Task: estimate the HSE06@PBE result for KBe₂BO₃H₂ (space group #155) (on the lattice of KBe2BO3F2).
Answer: theoretical band gap 5.95 eV

Task: estimate the GGA-PBEsol result for elpasolite Na₂LiAlH₆ (+1% uniaxial strain along [110]).
Answer: volume 9.7 Å³ per atom

Task: estimate the GGA-PBE result for Mg3HgO4 (space group Cmmm).
Answer: longest distance from O to its first shell of neighbours 2.388 Å

Q: What does SevenNet-0 (machine-learned potential) give for cesium hexafluorohafnate (Cs₂HfF₆) (space group #225) (at 5 GPa)?
A: The volume is 18.6 Å³ per atom.
In the lab, Cs2HfF6 (P-3m1) at ambient pressure shows a volume of 19.65 Å³/atom (diffraction).

Task: estimate the PBE0@PBE result for CdZnSeTe (space group #160) (on the lattice of MgZnSeTe).
Answer: theoretical smallest direct gap 2.358 eV

Task: estimate the MACE-MPA-0 (machine-learned potential) result for Ru₂PtNi (space group #99).
Answer: volume 13.7 Å³ per atom

Task: estimate the rev-vdW-DF2 result for PbSnBr2I2 (space group Pm) (+2.4% biaxial strain in the (001) plane, other dimensions held).
Answer: mean electron mass 0.44 electron masses

Q: What does HSE06@PBE give for a freestanding sheet of zinc tungstate (ZnWO₄)?
A: The theoretical smallest direct gap is 5.669 eV.

Q: What does WC give for WMoO₆ (space group #35)?
A: The theoretical band gap is 1.10 eV.

Q: What does vdW-DF-cx give for TiMoSeTe₃ (space group #156) (-1.5% uniaxial strain along [11-20])?
A: The theoretical band gap is 0.00 eV.

Task: estimate the GGA-PBEsol result for tetragonal CsAuCl₃ perovskite (space group #139) (remark: doubtful).
Answer: mean electronic relative permittivity 12.76 and long-wavelength refractive index (mean over directions) 3.572

Q: What does r2SCAN meta-GGA give for ScInN₂ (space group #31) (+2.4% uniaxial strain along [001])?
A: The volume is 15.1 Å³ per atom.

Q: What does r2SCAN meta-GGA give for HfPb₄Ge₅ (space group #82)?
A: The density is 7.298 g/cm³, the mean distance to the nearest neighbour is 2.694 Å, the lattice constant a is 9.955 Å, the lattice constant c is 6.293 Å and the mean distance from the Hf site to its 4 nearest neighbours is 2.642 Å.

Q: What does GGA-PBEsol give for Na3InF6 (space group Fm-3m) (at 20 GPa)?
A: The theoretical smallest direct gap is 5.384 eV.

Q: What does r2SCAN meta-GGA give for orthorhombic BTO?
A: The volume is 13.1 Å³ per atom.
In experiments on BaTiO3 (Amm2), the volume is 12.87 Å³/atom (diffraction).

Task: estimate the PET-OMAD-S (machine-learned potential) result for tetragonal perovskite potassium niobate (-2.25% uniaxial strain along [110]).
Answer: energy relative to the unstrained cell 4.977 meV/atom and uniaxial stress, positive in tension -5.469 GPa